Calculated properties

Compound & Space group & System & Functional & Remark & Result & experimental value \\
\hline
Mn$_{3}$Cs$_{2}$Te$_{4}$ & #72 & - & AM05 & not the ground state & calculated widest gap near the Fermi level 0.238 eV; calculated gap between filled and empty levels 0.238 eV & - \\
Ba6S5Te & C2/m & neutral H interstitial, 36-atom cell & HSEsol & - & calculated widest gap near the Fermi level 1.256 eV; calculated gap between filled and empty levels 1.256 eV; net spin moment of the cell 1 μB; largest spin moment on one atom 0.275 μB & - \\
cubic hafnium pyrovanadate & #205 & Zr atom occupying a Hf lattice site (Zr$_{Hf}$), 1/4 substitution & DD-RSH-CAM & - & calculated widest gap near the Fermi level 5.837 eV; calculated gap between filled and empty levels 5.837 eV & - \\
thallium(I) bromide & #194 & Hg atom occupying a Tl lattice site (Hg$_{Tl}$), 1/18 substitution & evGW0@r2SCAN & doubtful & calculated widest gap near the Fermi level 1.631 eV & undoped TlBr (cubic, Pm-3m): band gap = 2.68 eV (298 K) \\
LaK$_{2}$O$_{6}$I & #225 & neutral native I interstitial (I$_{i}$), 40 atoms per supercell & HSE06 & - & calculated widest gap near the Fermi level 3.143 eV; calculated gap between filled and empty levels 0.000 eV & - \\
TiCs$_{2}$F$_{4}$Cl$_{2}$ & #12 & S atom occupying a Cl lattice site (S$_{Cl}$), 1/8 substitution & GW (G₀W₀@r2SCAN) & doubtful & calculated widest gap near the Fermi level 3.759 eV & - \\
SnPbSSe & #8 & Bi atom occupying a Sn lattice site (Bi$_{Sn}$) (5-fold site), 1/6 substitution & AK13 & - & calculated widest gap near the Fermi level 1.198 eV; calculated gap between filled and empty levels 0.000 eV & - \\
LiScPdSn & F-43m & Pb substituting for Sn, 1 in 8 & PBEsol & - & calculated widest gap near the Fermi level 0.454 eV; calculated gap between filled and empty levels 0.454 eV & - \\
Nb$_{2}$SrBa$_{3}$O$_{9}$ & #164 & Sc atom occupying a Ba lattice site (Sc$_{Ba}$) (12-fold site), 1/9 substitution & HSE06 & - & calculated widest gap near the Fermi level 4.001 eV; calculated gap between filled and empty levels 0.000 eV & - \\
CdSiAsP & #24 & - & PBEsol+D3 & - & calculated widest gap near the Fermi level 1.190 eV; calculated gap between filled and empty levels 1.190 eV & - \\
ScYN$_{2}$ & #5 & neutral N vacancy (V$_{N}$) (site 1 of 3), 36 atoms per supercell & HSE06 & - & calculated widest gap near the Fermi level 0.564 eV; calculated gap between filled and empty levels 0.000 eV & - \\
Zn$_{3}$AsCl$_{3}$ & #6 & - & DD-r2SCANH & - & calculated widest gap near the Fermi level 2.981 eV; calculated gap between filled and empty levels 2.981 eV & - \\
CuFrCl$_{3}$ & #15 & - & HISS & doubtful & calculated widest gap near the Fermi level 3.498 eV & - \\
AlGa$_{3}$In$_{2}$Sb$_{6}$ & #6 & neutral Al-on-Ga antisite (Al$_{Ga}$) (site 3 of 3), 24 atoms per supercell & HSE06 & - & calculated widest gap near the Fermi level 0.663 eV; calculated gap between filled and empty levels 0.663 eV & - \\
δ-strontium metasilicate & - & - & r2SCAN-L & - & calculated widest gap near the Fermi level 4.733 eV; calculated gap between filled and empty levels 4.733 eV & - \\
VTaCu$_{6}$Te$_{8}$ & #115 & neutral Ta-on-Te antisite (Ta$_{Te}$) (next to 3 Cu and 1 Ta), 32 atoms per supercell & HSE06 & - & calculated widest gap near the Fermi level 0.852 eV; calculated gap between filled and empty levels 0.852 eV; net spin moment of the cell 1 μB; largest spin moment on one atom 0.600 μB & - \\
ordered Ga$_{0.5}$Al$_{0.5}$Sb & #25 & - & HSE06 & - & calculated widest gap near the Fermi level 1.246 eV; calculated gap between filled and empty levels 1.246 eV & - \\
MoRaF$_{6}$ & #166 & O atom occupying a F lattice site (O$_{F}$), 1/18 substitution & r2SCAN0 & doubtful: the cells may differ in a second way, such as a distortion that only some of them made, so their differences needn't come from the stated change & calculated widest gap near the Fermi level 3.452 eV; calculated gap between filled and empty levels 3.452 eV & - \\
GaB$_{4}$P$_{4}$Sb & #82 & neutral P vacancy (V$_{P}$), 30 atoms per supercell & HSE06 & doubtful: the moment doesn't fit the electron count, so bands are partly filled on this k-mesh & calculated widest gap near the Fermi level 0.574 eV; calculated gap between filled and empty levels 0.000 eV; net spin moment of the cell 0.750 μB; largest spin moment on one atom 0.264 μB & - \\
Pb$_{3}$MgS$_{4}$ & #166 & neutral S vacancy (V$_{S}$) (next to 6 Pb), 32 atoms per supercell & OFR2 & - & calculated widest gap near the Fermi level 0.453 eV; calculated gap between filled and empty levels 0.453 eV & - \\
AgLa$_{3}$O$_{6}$ & #10 & - & RS-DDH & doubtful & calculated widest gap near the Fermi level 2.768 eV & - \\
rhombohedral lanthanum gallate & - & - & DD-RSH-CAM & - & calculated widest gap near the Fermi level 6.748 eV; calculated gap between filled and empty levels 6.748 eV & LaGaO3 (orthorhombic perovskite, Pnma): band gap = 4.4 eV \\
ordered Pb$_{2}$SnSe$_{0.5}$Te$_{2.5}$ & #156 & - & HSE06 & - & calculated widest gap near the Fermi level 0.808 eV; calculated gap between filled and empty levels 0.808 eV & - \\
CuLa$_{3}$SiS$_{7}$ & #173 & O atom occupying a S lattice site (O$_{S}$) (site 2 of 3), 1/14 substitution & PBEsol & - & calculated widest gap near the Fermi level 1.926 eV; calculated gap between filled and empty levels 1.926 eV & - \\
magnesium nitride & #194 & P atom occupying a N lattice site (P$_{N}$) (6-fold site), 1/28 substitution & mTASK & - & calculated widest gap near the Fermi level 2.945 eV; calculated gap between filled and empty levels 2.945 eV & undoped Mg3N2 (anti-bixbyite, Ia-3): band gap = 2.8 eV \\
ilmenite-type calcium stannate & - & - & HSE12 & - & calculated widest gap near the Fermi level 5.290 eV; calculated gap between filled and empty levels 5.290 eV & band gap = 4.4 eV (powder, optical absorption) \\
chalcopyrite silver aluminum telluride & - & S atom occupying a Te lattice site (S$_{Te}$), 1/16 substitution & AM05 & - & calculated widest gap near the Fermi level 1.297 eV; calculated gap between filled and empty levels 1.297 eV & undoped AgAlTe2 (chalcopyrite, I-42d): band gap = 2.27 eV (direct) \\
Si$_{2}$Te$_{2}$I & #2 & Ge atom occupying a Si lattice site (Ge$_{Si}$) (next to 1 Si and 3 Te), 1/12 substitution & DD-r2SCANH & - & calculated widest gap near the Fermi level 2.036 eV; calculated gap between filled and empty levels 2.036 eV & - \\
PbThRb$_{2}$S$_{4}$ & #10 & - & HSE06 & - & calculated widest gap near the Fermi level 2.618 eV; calculated gap between filled and empty levels 2.618 eV & - \\
ordered GaAs$_{0.25}$Sb$_{0.75}$ & #8 & - & TASK & - & calculated widest gap near the Fermi level 0.719 eV; calculated gap between filled and empty levels 0.719 eV & GaAs0.25Sb0.75 (alloy, F-43m): band gap = 0.68 eV (polycrystal, 300 K, optical) \\
chalcopyrite silver aluminium selenide & - & - & DD-r2SCANH & - & calculated widest gap near the Fermi level 2.764 eV; calculated gap between filled and empty levels 2.764 eV & band gap = 2.55 eV \\
Al$_{3}$Ga$_{4}$Sb$_{7}$ & #146 & - & HSE06 & - & calculated widest gap near the Fermi level 1.340 eV; calculated gap between filled and empty levels 1.340 eV & - \\